DFT results

MoB-type WB, uniaxial [001] strain of -1.5% by r2SCAN meta-GGA → unit-cell parameter a 3.146 Å, lattice parameter c 16.65 Å, crystallographic density Dx 15.69 g/cm^3, mean nearest-neighbour (NN) spacing 2.108 Å, minimum first-shell distance around B 1.891 Å, d_max from B to its first coordination shell 1.891 Å; vs measured: unstrained WB (I41/amd): a = 3.115, c = 16.93 Å (diffraction); unstrained WB (α, MoB type, I41/amd): density 15.3 g/cm³
VNbZnCdO7 [#1], (001)-plane biaxial strain: -1% by DFT (PBE) → unit-cell parameter a 5.310 Å, b 5.375 Å, lattice parameter c 5.958 Å, crystallographic density Dx 4.535 g/cm^3, mean nearest-neighbour (NN) spacing 1.826 Å, minimum first-shell distance around Nb 1.854 Å
NiTi [P21/m] by DFT (PBE) → unit-cell parameter a 2.927 Å, b 4.018 Å, lattice parameter c 4.922 Å, crystallographic density Dx 6.394 g/cm^3, mean nearest-neighbour (NN) spacing 2.544 Å, conventional-cell β 107.1 °; vs measured: a = 2.904, b = 4.121, c = 4.649 Å (powder, X-ray diffraction, on the paper's own axes), density 6.45 g/cm³ (martensite)
Cd2LaTaN4 [I-4m2] by DFT (PBEsol) → unit-cell parameter a 4.530 Å, lattice parameter c 10.90 Å, crystallographic density Dx 8.919 g/cm^3, mean nearest-neighbour (NN) spacing 2.207 Å, minimum first-shell distance around La 2.366 Å, d_max from La to its first coordination shell 2.655 Å
AlRuAuRh [#47], 9 GPa by DFT (PBEsol) → unit-cell parameter a 3.180 Å, b 4.143 Å, lattice parameter c 4.192 Å, crystallographic density Dx 12.86 g/cm^3, mean nearest-neighbour (NN) spacing 2.612 Å, average nearest-neighbor distance at the 12-coordinate Rh site 2.730 Å
xenotime-type ScPO4, uniaxial [110] strain of -1.5% by DFT (PBEsol) → unit-cell parameter a 6.565 Å, lattice parameter c 5.798 Å, crystallographic density Dx 3.720 g/cm^3, mean nearest-neighbour (NN) spacing 1.644 Å, minimum first-shell distance around Sc 2.144 Å, d_max from Sc to its first coordination shell 2.254 Å; vs measured: unstrained ScPO4 (I41/amd): a = 6.574, c = 5.791 Å (diffraction); unstrained ScPO4 (tetragonal, I41/amd): density 3.7 g/cm³
SnTi2SrO6 [#123] by r2SCAN meta-GGA → unit-cell parameter a 3.916 Å, lattice parameter c 7.839 Å, crystallographic density Dx 5.499 g/cm^3, mean nearest-neighbour (NN) spacing 2.119 Å, minimum first-shell distance around Sn 2.769 Å, d_max from Sn to its first coordination shell 2.787 Å
tetragonal double perovskite WCdSr2O6 [#87], 10 GPa by DFT (PBE) → unit-cell parameter a 5.633 Å, lattice parameter c 8.295 Å, crystallographic density Dx 7.161 g/cm^3, mean nearest-neighbour (NN) spacing 2.070 Å, average nearest-neighbor distance at the 6-coordinate Cd site 2.223 Å
Mg2GaAl3O8 [Cm], -2.4% uniaxial strain along [010] by DFT (PBEsol) → unit-cell parameter a 16.91 Å, b 3.038 Å, lattice parameter c 5.473 Å, crystallographic density Dx 3.883 g/cm^3, mean nearest-neighbour (NN) spacing 1.898 Å, minimum first-shell distance around O 1.754 Å
WSiO4 [#216], 1.5 GPa by DFT (PBEsol) (remark: doubtful) → unit-cell parameter a 8.049 Å, average nearest-neighbor distance at the 4-coordinate W site 1.874 Å
KO4Cl [F-43m], at 4.5 GPa by DFT (PBE) → unit-cell parameter a 7.195 Å, crystallographic density Dx 2.470 g/cm^3, mean nearest-neighbour (NN) spacing 1.715 Å, minimum first-shell distance around Cl 1.457 Å, d_max from Cl to its first coordination shell 1.457 Å, volume change -16.18 %; vs measured: KO4Cl (cubic, F-43m) at ambient pressure: a = 7.47 Å (high-temperature phase, above 299.5 C), density 2.177 g/cm³ (613 K, X-ray density, X-ray powder diffraction)
B1 TaC, 3 GPa by DFT (PBEsol) → unit-cell parameter a 4.431 Å, crystallographic density Dx 14.73 g/cm^3, mean nearest-neighbour (NN) spacing 2.215 Å, shortest interatomic distance involving Ta 2.215 Å; vs measured: TaC (cubic, Fm-3m) at ambient pressure: density 14.5 g/cm³ (293 K); TaC (face-centred cubic, Fm-3m) at ambient pressure: a = 4.455 Å
Nb5HfN6 [#187], uniaxial [11-20] strain of +2.4% by DFT (PBEsol) → unit-cell parameter a 2.982 Å, lattice parameter c 16.42 Å, crystallographic density Dx 9.404 g/cm^3, mean nearest-neighbour (NN) spacing 2.186 Å, minimum first-shell distance around Nb 2.169 Å, d_max from Nb to its first coordination shell 2.222 Å
CaSn [Cmcm], -1% uniaxial strain along [001] by DFT (PBE) → unit-cell parameter a 4.830 Å, b 11.63 Å, lattice parameter c 4.347 Å, crystallographic density Dx 4.318 g/cm^3, mean nearest-neighbour (NN) spacing 3.103 Å, minimum first-shell distance around Ca 3.261 Å; vs measured: CaSn (base-centered orthorhombic Cmcm): a = 4.81, b = 11.54, c = 4.35 Å (single crystal, single-crystal X-ray diffraction, on the paper's own axes)
PbMgPt4 [#187], 10 GPa by DFT (PBEsol) → unit-cell parameter a 4.458 Å, lattice parameter c 5.518 Å, crystallographic density Dx 17.69 g/cm^3, mean nearest-neighbour (NN) spacing 2.606 Å, average distance from the Pt site to the atoms in its nearest-neighbour shell 2.853 Å
ZrAl2ZnN4 [#6], 9 GPa by DFT (PBEsol) → unit-cell parameter a 5.226 Å, b 3.232 Å, lattice parameter c 5.394 Å, crystallographic density Dx 4.859 g/cm^3, mean nearest-neighbour (NN) spacing 1.896 Å, minimum first-shell distance around Zn 1.974 Å
CoIrRu [#156] by DFT (PBEsol) → unit-cell parameter a 2.643 Å, lattice parameter c 6.323 Å, crystallographic density Dx 15.29 g/cm^3, mean nearest-neighbour (NN) spacing 2.553 Å, minimum first-shell distance around Ir 2.591 Å, d_max from Ir to its first coordination shell 2.683 Å
RuIrAgCu [P3m1] by DFT (PBE) → unit-cell parameter a 2.740 Å, lattice parameter c 8.996 Å, crystallographic density Dx 13.20 g/cm^3, mean nearest-neighbour (NN) spacing 2.660 Å
MgSnO2 [P4mm] by PBE+D3(BJ) → unit-cell parameter a 3.868 Å, lattice parameter c 4.596 Å, crystallographic density Dx 4.225 g/cm^3, mean nearest-neighbour (NN) spacing 2.058 Å, minimum first-shell distance around Sn 2.218 Å, d_max from Sn to its first coordination shell 2.218 Å
PbSn2In3Li2 [#47], (001)-plane biaxial strain: +0.75% by DFT (PBE) → unit-cell parameter a 4.567 Å, b 4.752 Å, lattice parameter c 9.304 Å, crystallographic density Dx 6.604 g/cm^3, mean nearest-neighbour (NN) spacing 3.235 Å, minimum first-shell distance around Pb 3.295 Å
Al2NP [#160] by DFT (PBEsol) → unit-cell parameter a 3.447 Å, lattice parameter c 17.43 Å, crystallographic density Dx 2.748 g/cm^3, mean nearest-neighbour (NN) spacing 2.027 Å
VLiSe2 [#166], 4 GPa by DFT (PBEsol) → unit-cell parameter a 3.583 Å, lattice parameter c 18.20 Å, crystallographic density Dx 5.314 g/cm^3, mean nearest-neighbour (NN) spacing 2.544 Å, minimum first-shell distance around Li 2.610 Å, d_max from Li to its first coordination shell 2.610 Å
LaSbFe2O6 [#155] by DFT (PBEsol) → unit-cell parameter a 5.432 Å, lattice parameter c 12.96 Å, crystallographic density Dx 7.043 g/cm^3, mean nearest-neighbour (NN) spacing 2.017 Å
Ni8GeSi7 [#6], uniaxial [100] strain of +4.5% by DFT (PBE) → unit-cell parameter a 5.472 Å, b 3.186 Å, lattice parameter c 11.47 Å, crystallographic density Dx 6.133 g/cm^3, mean nearest-neighbour (NN) spacing 2.316 Å, minimum first-shell distance around Si 2.298 Å
Pd3Bi2Se2 [C2/m], +1% biaxial strain in the (010) plane by DFT (PBEsol) → unit-cell parameter a 11.82 Å, b 8.313 Å, lattice parameter c 8.470 Å, crystallographic density Dx 9.855 g/cm^3, mean nearest-neighbour (NN) spacing 2.563 Å, minimum first-shell distance around Bi 2.778 Å; vs measured: Pd3Bi2Se2 (C2/m): a = 11.748, b = 8.433, c = 8.422 Å (293 K, X-ray powder diffraction, on the paper's own axes)
CoFe3 [#65], uniaxial [001] strain of +1.5% by DFT-LDA → unit-cell parameter a 2.719 Å, b 3.902 Å, lattice parameter c 7.914 Å, crystallographic density Dx 8.959 g/cm^3, mean nearest-neighbour (NN) spacing 2.378 Å, minimum first-shell distance around Co 2.378 Å
SiC [Pmma] by DFT (PBE) → unit-cell parameter a 2.612 Å, b 3.422 Å, lattice parameter c 4.806 Å, crystallographic density Dx 3.101 g/cm^3, mean nearest-neighbour (NN) spacing 1.763 Å, shortest interatomic distance involving Si 1.958 Å; vs measured: SiC (α (6H), P63mc): density 3.2 g/cm³
Sn2CGe [#25], 3 GPa by DFT (PBEsol) → unit-cell parameter a 3.210 Å, b 4.278 Å, lattice parameter c 5.929 Å, crystallographic density Dx 6.568 g/cm^3, mean nearest-neighbour (NN) spacing 2.209 Å, minimum first-shell distance around C 1.965 Å
GaAlN2 [Cm] by DFT (PBE) → unit-cell parameter a 11.66 Å, b 3.175 Å, lattice parameter c 5.494 Å, crystallographic density Dx 4.617 g/cm^3, mean nearest-neighbour (NN) spacing 1.920 Å, conventional-cell β 118.1 °
SnSi2Ge3 [#8], ordered Imm2 structure by DFT (PBE) → unit-cell parameter a 7.107 Å, b 12.28 Å, lattice parameter c 4.093 Å, crystallographic density Dx 4.466 g/cm^3, mean nearest-neighbour (NN) spacing 2.462 Å
Sn4Ge2HfSiO16 [Fmmm] by r2SCAN meta-GGA → unit-cell parameter a 6.152 Å, b 12.91 Å, lattice parameter c 13.17 Å, crystallographic density Dx 6.871 g/cm^3, mean nearest-neighbour (NN) spacing 1.928 Å, minimum first-shell distance around Ge 1.886 Å
MoW2Ge3Si3 [#8], uniaxial [001] strain of -0.75% by DFT (PBEsol) → unit-cell parameter a 7.994 Å, b 4.606 Å, lattice parameter c 7.923 Å, crystallographic density Dx 10.05 g/cm^3, mean nearest-neighbour (NN) spacing 2.604 Å, minimum first-shell distance around W 2.580 Å